Q: What does DFT (LDA) give for the (0001) surface of hexagonal La2O3 (space group P-3m1) (6.0 Å film)?
A: The calculated E_gap is 3.9 eV.
Experimentally, bulk La2O3 (P-3m1) has a band gap of 5.4 eV.

Q: What does DFT-r2SCAN give for the GeSi3(010) surface (space group Pmn21) (7.8 Å film, hydrogen-capped)?
A: The calculated E_gap is 1.4 eV.

Task: estimate the HSE06@PBE result for the (11-20) facet of aluminum gallium arsenide (AlGaAs2) (space group P3m1) (8.0 Å film).
Answer: calculated E_gap 2.1 eV

Task: estimate the DFT-PBE result for intermetallic ScZn2 (space group I41/amd).
Answer: calculated E_gap 0.0 eV

Q: What does r2SCAN+rVV10 give for the intermetallic HfCr2(10-10) surface (space group P63/mmc) (4.3 Å film)?
A: The calculated E_gap is 0.0 eV.

Q: What does HSE06@PBE give for the (110) surface of chalcopyrite AgGaSe2 (space group I-42d) (8.6 Å film)?
A: The calculated E_gap is 2.2 eV.
Measurements on bulk AgGaSe2 (I-42d) find a band gap of 1.83 eV (direct).

Task: estimate the PBE0@PBE result for the (10-10) facet of rubidium lithium rhodium chloride (Rb2LiRhCl6) (space group P-3m1) (6.0 Å film).
Answer: calculated E_gap 4.2 eV

Task: estimate the revPBE result for chalcopyrite InGaSb2.
Answer: calculated E_gap 0.0 eV
In experiments on Ga0.5In0.5Sb (alloy, F-43m), the band gap is 0.43 eV.

Q: What does LAK give for Sb4SeTe5 (space group C2/m)?
A: The calculated E_gap is 0.2 eV.

Q: What does DFT (LDA) give for intermetallic Cu3Zn (space group P-6m2)?
A: The calculated E_gap is 0.0 eV.

Q: What does WC give for a (0001)-oriented film of titanium (about 9 Å thick, with Ag for the outermost Ti)?
A: The calculated E_gap is 0.0 eV.

Task: estimate the PBE+D3(BJ) result for a 2D sheet of MoSeTe (space group Pmma) (1 layer).
Answer: calculated E_gap 1.2 eV

Q: What does DFT-PBEsol give for chalcopyrite lithium gallium telluride (space group I-42d)?
A: The calculated E_gap is 1.7 eV.
Measurements on it find a band gap of 2.31 eV (chalcopyrite).

Q: What does DFT-PBEsol give for a (11-20)-oriented film of scandium diboride (about 8 Å thick, with Mg for the outermost Sc)?
A: The calculated E_gap is 0.0 eV.

Q: What does DFT-PBE give for the Cu2Sb-type manganese aluminum germanide(001) surface (space group P4/nmm) (11.7 Å film)?
A: The calculated E_gap is 0.0 eV.
Experiment gives bulk MnAlGe (P4/nmm) a band gap of 0 eV (metallic, no gap).

Task: estimate the DFT-PBEsol result for the (11-20) surface of Co2AsI (space group P-6m2) (9.0 Å film).
Answer: calculated E_gap 0.0 eV

Q: What does DFT-r2SCAN give for 2H-silicon carbide (space group P63mc)?
A: The calculated E_gap is 2.7 eV.
In experiments on SiC (P63mc), the band gap is 3.3 eV (2H, 298 K, indirect, approximate).

Q: What does DFT-HSE06 give for zirconium tin sulfide (ZrSnS4) (space group P2/m)?
A: The calculated E_gap is 0.5 eV.

Q: What does DFT-r2SCAN give for the (11-20) facet of potassium yttrium sulfide (KYS2) (space group R-3m) (4.1 Å film)?
A: The calculated E_gap is 3.6 eV.
When KYS2 (R-3m) is measured, the band gap is 4.01 eV (doped, band edge in photoluminescence excitation).

Task: estimate the PBE+D3(BJ) result for the In4As3Sb(11-20) surface (space group P3m1) (11.1 Å film).
Answer: calculated E_gap 0.7 eV

Q: What does DFT-r2SCAN give for InGaAs2 (space group P3m1) (remark: doubtful: so small a gap may close between the k-points)?
A: The calculated E_gap is 0.1 eV.
When Ga0.5In0.5As (alloy) is measured, the band gap is 0.8 eV (polycrystal, 100 K, direct, n = 5e16 to 2.5e18 cm-3, photoconductivity).

Task: estimate the PBE0@PBE result for the lanthanum yttrium oxide(11-20) surface (space group P3m1) (3.8 Å film).
Answer: calculated E_gap 5.0 eV

Task: estimate the DFT-r2SCAN result for the hcp palladium(10-10) surface (11.8 Å film) (remark: doubtful).
Answer: calculated E_gap 0.0 eV
When bulk Pd (Fm-3m) is measured, the band gap is 0 eV (a metal, no gap).

Q: What does DFT-HSE06 give for the CsCl-type cesium iodide(110) surface (space group Pm-3m) (6.6 Å film)?
A: The calculated E_gap is 4.3 eV.
Measurements on bulk CsI (Pm-3m) find a band gap of 6.2 eV.